Calculated properties

formula & symmetry & system & functional & result & measured \\
\hline
LiV$_2$Se$_4$ & C2/m & - & r2SCAN & density 5.05 g/cm³; energy above competing phases -3 meV/atom; cohesive energy 4.05 eV/atom; states at Fermi level 0.43 per eV per atom & - \\
Ni$_3$Zn$_2$Al & P4/mmm & - & r2SCAN & energy of formation -0.39 eV per atom & - \\
MnBrCl$_2$ & C2/m & - & r²SCAN+U+rVV10 & energy of formation -1.13 eV per atom & - \\
Cs$_2$Rb$_2$Al$_5$F$_{19}$ & P4/mmm & compare: mixture & LDA & volume in LDA 13.51 Å³ per atom; formation energy in LDA -3.608 eV per atom & - \\
ThNi$_3$Ir$_2$ & Cmmm & - & r2SCAN & energy of formation -0.52 eV per atom & - \\
LiCuMgS$_2$ & P$\bar{3}$m1 & - & r²SCANh & volume 15.5 Å³ per atom & - \\
Li$_4$WO$_5$ & P$\bar{1}$ & - & PBE & density 5.28 g/cm³; energy above competing phases -63 meV/atom; cohesive energy 5.26 eV/atom & - \\
CoO & P1 & - & r²SCAN+U & energy of formation -1.21 eV per atom & CoO (Fm-3m): formation enthalpy = -55.2 kcal/mol (298 K) \\
La$_2$Ni$_2$In & P4/mbm & - & r2SCAN & energy of formation -0.44 eV per atom & - \\
Hg3Re2O8 & P-1 & no spin & r²SCAN+rVV10 & volume 16.7 Å³ per atom & - \\
Ca$_5$ZnPb$_3$ & P6$_3$/mcm & - & r2SCAN & energy of formation -0.59 eV per atom & - \\
Cs3NiO2(O2)2 & P1 & - & r²SCAN+U & energy of formation -1.11 eV per atom & - \\
KCoO$_2$ & I$\bar{4}$2d & transition: Néel & PBE+U linear response, Monte Carlo & Néel temperature by linear response 704 K & - \\
Na$_2$Be$_4$SiP$_2$ & I4/mmm & - & LAK & volume 14.5 Å³ per atom & - \\
LiHgInPb & P2/m & no spin & r2SCAN & volume 24.2 Å³ per atom & - \\
La$_3$NbSb$_5$ & P6$_3$/mcm & - & r²SCAN+rVV10 & theoretical band gap 0.00 eV & - \\
Mn3(AsO4)2 & R-3m & - & r²SCAN+U & theoretical band gap 1.99 eV & - \\
1T-zirconium disulfide & - & - & r²SCAN+rVV10 & energy of formation -1.80 eV per atom & formation enthalpy = -135.3 kcal/mol (298 K) \\
TlCl$_3$ (thallium(III) chloride) & P6$_3$/m & - & r²SCAN+rVV10 & density 4.92 g/cm³; cohesive energy 2.42 eV/atom & TlCl3 (C2/m): density = 4.7 g/cm³ (298 K), cohesive energy = 2.23 eV per atom (heats of formation) \\
Cu3BrCl2 & I4/mmm & - & r²SCAN+rVV10 & net moment 0.00 μB per atom & - \\
RbTaF$_6$ (rubidium hexafluorotantalate) & Fm$\bar{3}$m & - & r2SCAN & bulk modulus 14 GPa & - \\
Cs4Au2O & C2/m & - & r2SCAN & net moment 0.00 μB per atom & - \\
RhZn$_2$ & Fddd & - & r2SCAN & density 9.54 g/cm³; energy above competing phases 52 meV/atom; cohesive energy 3.17 eV/atom; states at Fermi level 0.39 per eV per atom & - \\
tetragonal barium titanate & - & - & r2SCAN & volume 13.0 Å³ per atom & volume = 12.85 Å³/atom (diffraction) \\